Computed values

Compound, Space group, Method, Mean atomic volume [Å³ per atom], experiment
ScMgTi2Al3, P-6m2, r2SCAN, 18.1, -
As2 K4 Zn1, #166, HSE06+D3, 34.2, "volume = 36.67 Å³/atom (293 K, diffraction)"
KGaSe2, I4/mcm, HSE06, 26.9, -
Mg1 Pd1 Te1, #216, r2SCAN+rVV10, 21.2, -
Bi4 Na1 S7, #164, r2SCAN+rVV10, 25.0, -
Cu4 S20 Sc10 Tl5, #10, r2SCAN+rVV10, 21.2, -
PaAs, Fm-3m, r2SCAN, 24.2, -
zinc-blende boron nitride, -, r2SCAN+D4, 5.8, volume = 5.91 Å³/atom (diffraction)
K1 Ni1 S4 V1, #136, r2SCAN+rVV10, 24.2, -
Sc2 Si1, #62, r2SCAN, 20.4, -
Sr2Bi, I4/mmm, r2SCAN, 39.5, volume = 36.98 Å³/atom (diffraction)
Bi1 In1 Te2, #227, r2SCAN+rVV10, 32.8, -
Hg3 Na2 Y2, #139, r2SCAN+rVV10, 26.1, -
Hf4 Hg3 N2 Pb1, #164, r2SCAN, 18.1, -
Bi1 O7 Y3, #63, r2SCAN, 13.8, -
FeAlO3, C2/m, r2SCAN+U, 10.1, "FeAlO3 (Pna21): volume = 9.82 Å³/atom (30 K, diffraction)"